[WC] intermetallic Zr3In in P6_3/mmc, hexagonal: calculated electronic band gap = 0.00 eV
[PBEsol] La2Al2Se3S in Pm, monoclinic: average volume per atom = 22.7 A^3/atom
[HSE06] Mg5HgO6 (magnesium mercury oxide) in P-3m1, trigonal (remark: doubtful: it includes the strain energy of another functional's geometry): formation energy = -2.29 eV/atom
[r²SCAN] HfV3C2N2 in P3m1, on the lattice of HfTa3C2N2: magnetic moment = 0.44 μB per atom
[MACE-MPA-0 (machine-learned potential)] Sc3AlO6 in R-3: lowest zone-center optical phonon frequency (negative if imaginary) = 158.6 1/cm
[rVV10] F in C2/m, monoclinic: average volume per atom = 13.9 A^3/atom
[HSEsol] AgHg2GaTe4 (silver mercury gallium telluride) in I-42m, tetragonal: me* = 0.04 m₀
[vdW-DF-cx] RbBrCl2 in R-3m, rhombohedral: formation energy = -1.40 eV/atom; vs experimental value: RbBrCl2 (phase not stated): formation enthalpy -116.2 kcal/mol (298 K)
[PBEsol] intermetallic NiCu2 in Cmcm, orthorhombic: max. Γ phonon freq. (computed cell) = 282.8 1/cm
[WC] intermetallic IrPt2Al2 in P-3m1, trigonal, at 20 GPa: D(E) averaged from about 0.2 eV below to about 0.2 eV above EF = 0.215 states/eV per atom
[HSE06] Cs3TaS4 in I-43m, on the lattice of Tl3TaS4: lowest zone-center optical phonon frequency (negative if imaginary) = 47.39 1/cm
[HSE06] intermetallic CoIn2SnBi in P3m1, trigonal: D(E) averaged from about 0.2 eV below to about 0.2 eV above EF = 0.448 states/eV per atom
[PBEsol] B2NP in P3m1, trigonal, +3% biaxial strain in the (10-10) plane: lowest zone-center optical phonon frequency (negative if imaginary) = 276.8 1/cm
[SevenNet-0 (machine-learned potential)] rock-salt ZnO in Fm-3m: average volume per atom = 10.2 A^3/atom; vs experimental value: ZnO (P63mc): volume 11.90 Å³/atom (293 K, diffraction)
[HSE06] Rb2YScSeS3 in Pm, monoclinic: calculated electronic band gap = 2.83 eV
[PET-OMat-S (machine-learned potential)] CsBe4P3 in P4/mmm (remark: without LO-TO splitting): highest Γ-point phonon frequency = 581 1/cm
[LDA] 3C-Ag, -1% uniaxial strain along [110]: average volume per atom = 16.0 A^3/atom; vs experimental value: unstrained Ag (Fm-3m): volume 17.06 Å³/atom (diffraction)
[DD-RSH-CAM] ScAl2N3 (scandium aluminum nitride) in I-4m2, tetragonal, +2% uniaxial strain along [001], other dimensions held: calculated electronic band gap = 4.25 eV
[HSE06] intermetallic CuAuAg4 in C2/m, monoclinic: D(E) averaged from about 0.4 eV below to about 0.4 eV above EF = 0.225 states/eV per atom
[HSE06] Zn5HgS2Te4 in P3m1, trigonal: me* = 0.12 m₀
[Tersoff (force field)] ordered Si0.5Ge0.5 in Imm2, orthorhombic: lowest zone-center optical phonon frequency (negative if imaginary) = 181.1 1/cm
[rVV10] Tl2ZrBr6 in R-3: average volume per atom = 32.4 A^3/atom
[r2SCAN+SOC] Ti3GeN2 in P63/mmc: average volume per atom = 11.6 A^3/atom
[PET-MAD-S 1.6 (machine-learned potential)] Li4AgCl5 (lithium silver chloride) in R3m, rhombohedral, +1% uniaxial strain along [1-100]: average volume per atom = 21.7 A^3/atom
[r²SCAN] RuNiCuAl2 in I4mm, +1.2% uniaxial strain along [110]: average volume per atom = 12.5 A^3/atom
[DD-PBE0] chalcopyrite CuGaTe2, -3% uniaxial strain along [110]: calculated electronic band gap = 0.80 eV; vs experimental value: unstrained CuGaTe2 (I-42d): band gap 1.2 eV
[r2SCAN+D3(BJ)] CB4Cl6O in R3m: formation energy = -0.83 eV/atom
[HSE06] Ga2AlIn2As5 in R3m: formation energy = -0.43 eV/atom
[PET-OMAD-S (machine-learned potential)] D1a WNi4, +2.4% uniaxial strain along [110]: lowest zone-center optical phonon frequency (negative if imaginary) = 171.3 1/cm
[PET-OMAD-S+D3(BJ) (machine-learned potential)] 2H-SnS2, +0.75% shear strain between [0001] and [11-20] (remark: doubtful: it relaxed to a cell whose proportions differ from the given one's by over 8%; without LO-TO splitting): highest Γ-point phonon frequency = 334 1/cm; vs experimental value: unstrained SnS2 (P-3m1): highest zone-centre phonon 339 cm⁻¹ (single crystal, room-temperature far-infrared reflectivity)
[PBEsol] MgInAlTe4 (magnesium indium aluminum telluride) in I-4, tetragonal: lowest zone-center optical phonon frequency (negative if imaginary) = 50.75 1/cm, ε∞ (isotropic average) = 8.094, direction-averaged lattice contribution to the thermal conductivity at 300 K = 2.558 W/(m K), lattice thermal conductivity κ⊥ (normal to c) at 300 K = 2.216 W/(m K), phonon thermal conductivity along the c-axis at 300 K = 3.244 W/(m K), mean phonon thermal conductivity κph at 300 K, excluding phonon-isotope scattering = 2.597 W/(m K)
[PBEsol] TiTe3 (titanium telluride) in P4/mmm, tetragonal: average volume per atom = 27.4 A^3/atom